MnP-type IrSi [Pnma, no. 62] was studied in revPBE, where its mean atomic volume equals 14.5 A^3/atom. Measurements on it find a volume of 13.99 Å³/atom (diffraction).
rhombohedral Bi [R-3m] was studied in LAK, where its mean atomic volume equals 42.5 A^3/atom. In experiments on it, the volume is 34.99 Å³/atom (4 K, diffraction).
omeiite (OsAs₂) was studied in revTPSS, where its mean atomic volume equals 16.8 A^3/atom. Measurements on it find a volume of 16.82 Å³/atom (diffraction).
α-Sr₃P₂O₈ was studied in vdW-DF-cx, where its mean atomic volume equals 12.7 A^3/atom. In experiments on it, the volume is 12.69 Å³/atom (diffraction).
LaOs4Sb12 [Im-3] was studied in vdW-DF3-opt2, where its mean atomic volume equals 24.3 A^3/atom.
auricupride (AuCu₃) was studied in rVV10, where its mean atomic volume equals 13.8 A^3/atom. Measurements on it find a volume of 13.08 Å³/atom (diffraction).
CsCu2I3 [Cmcm] was studied in vdW-DF2, where its mean atomic volume equals 39.6 A^3/atom. When CsCu2I3 (Cmcm) is measured, the volume is 34.94 Å³/atom (diffraction).
Within LDA, Cd2SnO4 [Pbam] is found to have a mean atomic volume of 12.2 A^3/atom. When it is measured, the volume is 12.51 Å³/atom (diffraction).